GGA-PBEsol predicts that In2Ga2PSb3 in Cm has a V/N of 29.1 Å^3/atom.
MACE-MPA-0 (machine-learned potential) gives Li4AlGa3O8 in C2 a V/N of 11.5 Å^3/atom.
GGA-PBEsol gives GaAl2PAs2 in P3m1 a V/N of 22.0 Å^3/atom.
LDA gives ordered Cd₀.₇₅Zn₀.₂₅S in P4̄3m, cubic a V/N of 22.3 Å^3/atom.
LAK gives RuIrO₄ in Cmmm, orthorhombic a V/N of 10.9 Å^3/atom.
GGA-PBEsol predicts that Pb₂CGe in R3m, rhombohedral has a V/N of 25.5 Å^3/atom.
In experiments on NbN (Fm-3m), the volume is 10.47 Å³/atom (diffraction). SevenNet-0 (machine-learned potential) predicts that cubic niobium nitride has a V/N of 11.0 Å^3/atom.
vdW-DF-C09 gives Ag₃LiLa₂ in R3̄m, rhombohedral a V/N of 22.1 Å^3/atom.
GGA-PBE gives GeSb₂Se₄ in R3̄m, rhombohedral a V/N of 24.9 Å^3/atom.
In the lab, EuTiO3 (Pm-3m) shows a volume of 11.91 Å³/atom (diffraction). MACE-MPA-0 (machine-learned potential) gives tetragonal europium titanate a V/N of 12.2 Å^3/atom.
PET-OMAD-S (machine-learned potential) gives ZrMgN₂ in R3̄m, rhombohedral a V/N of 11.3 Å^3/atom.
PET-OMAD-S (machine-learned potential) gives L12 AuPd₃ in Pm3̄m, cubic a V/N of 15.1 Å^3/atom.